compound & space group & case & functional & remark & result & expt. \\
\hline
tetragonal GdBiV$_{2}$O$_{8}$ & I$\bar{4}$m2, tetragonal & - & MACE-MPA-0 (machine-learned potential) & - & G$_{Hill}$ 34.93 GPa; E$_{VRH}$ 94.69 GPa; stiffness matrix element C11 182.9 GPa; stiffness matrix element C12 39.14 GPa; stiffness matrix element C13 77.98 GPa; stiffness matrix element C33 258.7 GPa & - \\
GaIn2N3 & P3m1 & - & HSE06 & - & calculated direct gap E$_{g}$,dir 0.966 eV & - \\
monoclinic Ti$_{3}$VSi$_{3}$Ge & Pm, monoclinic & -1% (010) biaxial strain & PBEsol & - & longest V bond length in the first coordination shell 3.010 angstrom; lattice strain Δd/d$_{0}$ of the (010) planes 1.017 % & - \\
triclinic Ag$_{2}$InAlO$_{4}$ & P$\bar{1}$, triclinic & P$\bar{1}$ ordering & SevenNet-l3i5 (machine-learned potential) & - & formation energy per atom -1.47 eV atom⁻¹ & - \\
hexagonal Ta$_{7}$Fe$_{3}$B$_{8}$ & P6/mmm, hexagonal & - & PBE & - & V/N 11.0 Å³ per atom & volume = 10.86 Å³/atom (295 K, diffraction) \\
orthorhombic ordered In$_{0.5}$Ga$_{0.5}$P & Pmn2$_{1}$, orthorhombic & ε_[100] = +2%, uniaxial & PBEsol & - & longest In bond length in the first coordination shell 2.546 angstrom; mean lateral strain ε$_{lat}$ -0.503 % & - \\
tetragonal VW$_{2}$GeSi$_{5}$ & I4mm, tetragonal & - & PW91 & - & V/N 13.8 Å³ per atom & - \\
trigonal PdPtTe$_{2}$ & P$\bar{3}$m1, trigonal & - & MACE-MPA-0 (machine-learned potential) & - & G$_{Hill}$ 18.05 GPa; E$_{VRH}$ 51.27 GPa; stiffness matrix element C11 136.4 GPa; stiffness matrix element C12 99.64 GPa; stiffness matrix element C13 84.80 GPa; stiffness matrix element C33 147.5 GPa & - \\
SnSSe & - & 2D sheet & HSE03 & doubtful & EA 4.93 eV & - \\
orthorhombic Hf$_{3}$Nb$_{5}$C$_{2}$N$_{6}$ & Amm2, orthorhombic & - & optB88-vdW & - & mean density of states in a window of roughly ±0.4 eV centred on E$_{F}$ 0.335 states/eV per atom & - \\
monoclinic AgCu$_{4}$As$_{3}$S$_{4}$ & Pm, monoclinic & - & PET-OMAD-S (machine-learned potential) & - & bulk modulus B$_{0}$ 68 GPa & - \\
monoclinic Ti$_{3}$GeO$_{8}$ & P2/m, monoclinic & - & PBE & - & elastic-constant Debye temperature T$_{D}$ 751.7 K & - \\
TiS$_{2}$ & - & 2D sheet & PET-MAD-S 1.6 (machine-learned potential) & - & softest optical mode frequency at q = 0 (negative if unstable) 128.9 1/cm & - \\
monoclinic NiCoB$_{2}$ & P2$_{1}$/m, monoclinic & ε_[100] = -1.5%, uniaxial & revPBE & - & mean density of states in a window of roughly ±0.2 eV centred on E$_{F}$ 0.476 states/eV per atom & - \\
spinel Sc$_{2}$MnSe$_{4}$ & - & - & r2SCAN & - & largest atomic spin magnetic moment 4.340 μB & ordered moment = 3.57 μB (for Mn, 1.25 K, neutron powder diffraction) \\
tetragonal ordered Cd$_{0.6}$Hg$_{0.4}$S & I$\bar{4}$m2, tetragonal & - & HSE06 & - & calculated direct gap E$_{g}$,dir 1.369 eV & - \\